Simulation summary

compound; space group; experimental value; functional; result
SnAuPdLa; P-6m2; -; r²SCAN; "plasma frequency 3.86 eV; rms Fermi velocity 5.13 ×10⁵ m/s; resistivity times mean free path 18.8 ×10⁻¹⁶ Ω m²; lowest plasma frequency 2.45 eV; highest plasma frequency 4.39 eV; resistivity times mean free path along best axis 15.0 ×10⁻¹⁶ Ω m²"
ZnLaGeO; P4/nmm; -; r²SCAN; bulk modulus 68 GPa
SrZn2In5; Immm; -; r²SCAN; resistivity times mean free path along worst axis 24.1 ×10⁻¹⁶ Ω m²
Zn4Rh2GeSi; P-6m2; -; r²SCAN; "interband ε2 (0.5 eV) 25; interband ε2 (0.75 eV) 12; interband ε2 (1 eV) 8.6; interband ε2 (1.25 eV) 9.7; interband ε2 (1.5 eV) 13; interband ε2 (2 eV) 12"
AgSn2P3O12; R-3; -; r2SCAN shifted to the HSE06 gap; "onset of direct absorption at 1 per μm 5.66 eV; calculated onset above band gap 1.12 eV; onset of direct absorption at 10 per μm 7.22 eV; direct absorption at 589 nm 0.00 per μm; efficiency of an ideal solar cell 0.5 μm thick by direct absorption 0.0 %"
Rh8LaSr3; R3m; -; r²SCAN; bulk modulus 125 GPa
SnCoY; P-62m; -; r²SCAN; "plasma frequency 1.76 eV; rms Fermi velocity 2.41 ×10⁵ m/s; resistivity times mean free path 42.0 ×10⁻¹⁶ Ω m²; lowest plasma frequency 1.65 eV; highest plasma frequency 1.96 eV; resistivity times mean free path along best axis 32.9 ×10⁻¹⁶ Ω m²"
PuK3Cl6; R-3; -; r2SCAN+U; band centre from the valence band top (filled shells, Cl 3p) -2.68 eV
FeMn2; Cmcm; -; r²SCAN; "electrons per atom (filled shells, Mn 3d) 5.6; band centre from the Fermi level (filled shells, Mn 3d) -3.19 eV; electrons per atom (filled shells, Fe 3d) 6.7; band centre from the Fermi level (filled shells, Fe 3d) -2.81 eV"
PuHCl5; C2/c; -; r2SCAN+rVV10; energy of formation -1.64 eV per atom
CoMn2O6; P-31m; -; r2SCAN+U+rVV10; "effective density of valence states at 300 K 6e+20 per cm³; distance to the next valence band of its spin 0.00 eV; distance to the valence top of the other spin 0.13 eV"
BeSiAsP; I2_12_12_1; -; HSE; calculated band gap 1.52 eV
Au8Pd3; C2/m; -; r²SCAN; resistivity times mean free path along worst axis 14.9 ×10⁻¹⁶ Ω m²
C3H8ClNO4; P21/c; volume = 9.71 Å³/atom (293 K, diffraction); r2SCAN+rVV10; volume 8.8 Å³ per atom
NiAg2Na2Cl6; C2/m; -; r2SCAN+U+rVV10; "electrons per atom (filled shells, Ag 4d) 9.9; band centre from the valence band top (filled shells, Ag 4d) -1.70 eV; electrons per atom (filled shells, Ni 3d) 8.3; band centre from the valence band top (filled shells, Ni 3d) -3.78 eV; electrons per atom (filled shells, Cl 3p) 5.6; band centre from the valence band top (filled shells, Cl 3p) -2.67 eV"
RhP3O9; Cc; -; r²SCAN; r2SCAN gap without the coupling 2.41 eV